r2SCAN run on layered hexagonal scandium nitride finished: average volume per atom = 13.5 Å³ per atom; vs measured: ScN (Fm-3m): volume = 10.94 Å³/atom (diffraction)